Within PBEsol+DMFT, Li3NbS2Se2 [Cmm2] (+0.8% biaxial strain in the (100) plane) is found to have a largest long-lived d-shell local moment in the paramagnetic state of 0.083 Bohr magnetons and a maximum equal-time d-shell moment of 1.662 Bohr magnetons. monoclinic Ge₃Ni₅Pt₃Si₅ [Cm] was studied in r2SCAN, where its shortest Pt nearest-neighbour distance equals 2.386 Å and its maximum first-shell Pt–neighbour separation r_max equals 2.881 Å. GaAl2Sb3 [P3m1] (P3m1 order with 17% unlike pairs) was studied in HSE06, where its average volume per atom equals 29 Å³/atom. Within HSE06, rhombohedral AgCo₂In₂Pd₃ [R3m] is found to have a density of states N(E) averaged over approximately EF ± 0.2 eV of 0.309 states/eV per atom, a spin polarization ratio near the Fermi energy of -16.19 % and a largest on-site spin moment of 2.570 Bohr magnetons. Within rSCAN, B20 CrGe [P2₁3] (-3% biaxial strain parallel to (001), zero out-of-plane strain) is found to have a density of states N(E) averaged over approximately EF ± 0.2 eV of 0.692 states/eV per atom, a spin polarization ratio near the Fermi energy of 9.13 % and a largest on-site spin moment of 1.857 Bohr magnetons. rhombohedral O₇PV₃ [R3m] (magnetic ordering: UUD) was studied in mTASK, where its net magnetization equals 0.2 μB/atom. tetragonal La₂Mn₃Si₄Zn [P4̄m2] (non-spin-polarized) was studied in PBEsol (remark: doubtful), where its c lattice constant equals 10.25 Å. Be4ZnS5 [I-4m2] was studied in PBEsol (remark: doubtful), where its average electron effective mass equals 0.43 m_0. As measured, TaV2 (Fd-3m) has a volume of 15.29 Å³/atom (diffraction). Within SevenNet-l3i5 (machine-learned potential), orthorhombic TaV₂ [Cmmm] is found to have an average volume per atom of 15 Å³/atom. Experiment gives unstrained Si2W (I4/mmm) a volume of 13.48 Å³/atom (diffraction). orthorhombic Si₂W [Pnma] (biaxially strained by -0.8% in the (001) plane) was studied in HSE06, where its average volume per atom equals 14 Å³/atom. Within PBEsol, orthorhombic NiO₆Sr₂Te [Immm] (120° spiral spin structure) is found to have a largest on-site spin moment of 1.414 Bohr magnetons and a relative energy E_rel (ferromagnetic start = 0) of -137.5 meV per Ni atom. LaY2In3Se6 [C2/c] was studied in HSE06, where its theoretical density equals 5.280 g/cm^3, its mean NN distance equals 2.968 Å, its a equals 15.64 Å, its b-axis lattice constant equals 12.68 Å, its c lattice constant equals 7.289 Å and its conventional-cell β equals 98.84 °. trigonal Ag₂Co₂In₃Sb₃ [P3m1] (-2.4% [11̄00] uniaxial strain) was studied in r2SCAN, where its density of states N(E) averaged over approximately EF ± 0.2 eV equals 0.495 states/eV per atom, its E_strain equals 2.214 meV atom⁻¹ and its uniaxial stress (+ tensile, − compressive) equals -1.458 GPa. MoZrSeTe3 [P3m1] was studied in PBEsol+DMFT, where its largest long-lived d-shell local moment in the paramagnetic state equals 0.058 Bohr magnetons, its maximum equal-time d-shell moment equals 1.812 Bohr magnetons and its quasiparticle mass renormalisation equals 1.023. Within r2SCAN, Ag6SnSO8 [I41/amd] (-1% biaxial strain in the (110) plane) is found to have an out-of-plane strain ε⊥ for the (110) orientation of 1.327 %. Within HSE06, cubic AlCr₄Mo [F4̄3m] (uniaxial [110] strain of +1.5%, laterally clamped) is found to have a density of states N(E) averaged over approximately EF ± 0.2 eV of 0.399 states/eV per atom, an E_strain of 3.621 meV atom⁻¹ and a uniaxial stress (+ tensile, − compressive) of 5.947 GPa. Within LDA, monoclinic SSe₃ [C2] (C2 ordering, 50% unlike pairs) is found to have a calculated band gap of 1.3 eV. orthorhombic NiPt₂Zn [Pmmm] (ferromagnetically ordered) was studied in LDA, where its density of states N(E) averaged over approximately EF ± 0.4 eV equals 1.109 states/eV per atom, its spin polarization ratio near the Fermi energy equals -38.75 % and its largest on-site spin moment equals 0.619 Bohr magnetons. Within r2SCAN, monoclinic CaCd₂S₃ [C2/m] (in the CaMg₂S₃ lattice) is found to have a bulk elastic modulus of 108 GPa. Within HSE06, tetragonal CCdNi₂Ru [P4/mmm] (+4.5% [100] uniaxial strain) is found to have an average volume per atom of 12 Å³/atom. Within HSE12s, orthorhombic CO₂ [Pbcn] is found to have a calculated minimum vertical band gap of 8.642 eV and a hole effective mass (harmonic mean over directions) of 3.387 m_0. Within rVV10, triclinic C₆H₁₂Se₂ [P1̄] is found to have an average volume per atom of 10 Å³/atom. Within PBEsol, monoclinic CFSr [C2/m] (-4.5% biaxial strain parallel to (001), zero out-of-plane strain) is found to have an average electron effective mass of 0.79 m_0. monoclinic BaSe₄SrTi [P2₁/m] was studied in r2SCAN, where its a equals 7.129 Å, its b-axis lattice constant equals 7.070 Å, its c lattice constant equals 8.972 Å, its theoretical density equals 4.550 g/cm^3, its mean NN distance equals 2.614 Å and its conventional-cell β equals 108.2 °.